First-principles data

Q: What does r2SCAN+rVV10 give for the (101) Ba2OTe surface in No. 129 (outermost layer Te, subsurface Ba, from the bulk band edges)?
A: The ionization potential is 5.3 eV.

Task: estimate the HSE06 hybrid DFT result for the (001) CdCu2SiTeSe3 surface in No. 8 (outermost layer half a plane of Cu, subsurface 2 Se, from the bulk band edges).
Answer: ionization potential 5.4 eV

In experiments on SrTiO3 (cubic perovskite, Pm-3m), the ionisation energy is 7.5 eV ((001) face, photoelectron spectroscopy).
Task: estimate the HSE06 hybrid DFT result for the (001) surface of SrTiO3 in P21/m (ending in O over Sr, from the bulk band edges).
Answer: ionization potential 6.8 eV

Task: estimate the r2SCAN meta-GGA result for the (10-11) TaRuSrO6 surface in No. 149 (outermost layer 2 O, subsurface Ta, from the bulk band edges).
Answer: ionization potential 6.6 eV

Task: estimate the HSE06 hybrid DFT result for the (10-2) Nb3CuO8 surface in No. 14 (outermost layer O, subsurface CuO, from the bulk band edges).
Answer: ionization potential 7.1 eV

Task: estimate the r2SCAN meta-GGA result for the (010) ordered Sr0.5Ca0.5CO3 surface in No. 26 (outermost layer O, subsurface C, from the bulk band edges).
Answer: ionization potential 7.1 eV

Q: What does r2SCAN meta-GGA give for the (110) ordered CuIn0.5Al0.5Se2 surface in No. 82 (outermost layer Se, subsurface CuAl, from the bulk band edges)?
A: The ionization potential is 5.3 eV.

Q: What does r2SCAN meta-GGA give for the (100) surface of Ge3O4 in Pbam (ending in GeO over O, from the bulk band edges)?
A: The ionization potential is 5.8 eV.